Computed values

CeHCl2 [P63/mmc] / r2SCAN+D3(BJ) (remark: doubtful: the cell isn't fully relaxed) / highest spin moment of any atom 0.930 μB
CsIr3Rb2S6 [Cm], +2% biaxial strain in the (001) plane / DFT-r2SCAN / volume per atom 22 Å3/atom
Cd2PPbSb3Sn [P1] / PET-OMAD-S (machine-learned potential) (remark: without LO-TO splitting) / highest-frequency Γ mode without LO–TO splitting 300 cm-1
ZnZr [Pnma] / DFT-PBEsol / volume per atom 18 Å3/atom; vs observed: ZnZr (Pm-3m): volume 18.56 Å³/atom (diffraction)
pyrite-type titania / DFT (LDA) / theoretical band gap 1.4 eV; vs observed: TiO2 (tetragonal): band gap 3.1 eV
Ga4NbPd4Zr3 [Cm] / DFT-r2SCAN / volume per atom 17 Å3/atom
FO2PbSb [P21/m] / DFT-HSE06 (remark: without LO-TO splitting) / highest-frequency Γ mode without LO–TO splitting 638 cm-1
AlAs2B3N2 [Cmm2] / PET-MAD-S 1.6 (machine-learned potential) / G_VRH 91.88 GPa / E_Hill 230.9 GPa / highest Γ-point phonon frequency of the simulation cell 787.8 cm-1 / Poisson's ratio from the Hill-averaged bulk and shear moduli 0.257 / polycrystalline P-wave velocity 7.737 km s⁻¹ / transverse wave speed cT in a polycrystalline solid 4.426 km s⁻¹